Q: What does SCAN give for hexagonal manganese diboride (MnB2) (P6/mmm, no. 191) (+2.25% shear strain between [11-20] and [0001]) (remark: not the ground state)?
A: The density of states N(E) averaged over approximately EF ± 0.2 eV is 0.377 states/eV per atom, the ⟨vF⟩ is 4.251 10⁵ m/s, the spin polarization near EF is 5.38 % and the maximum atom-resolved spin moment is 2.174 μB.
When unstrained MnB2 (P6/mmm) is measured, the ordered moment is 2.6 μB (for Mn, by neutron diffraction).

Q: What does GGA-PBE give for trigonal MgZnO2 (P3m1, no. 156) (-3% uniaxial strain along [0001], other dimensions held)?
A: The calculated energy gap is 1.81 eV.
Measurements on MgZnO2 (alloy, P63mc) find a band gap of 4.5 eV (film).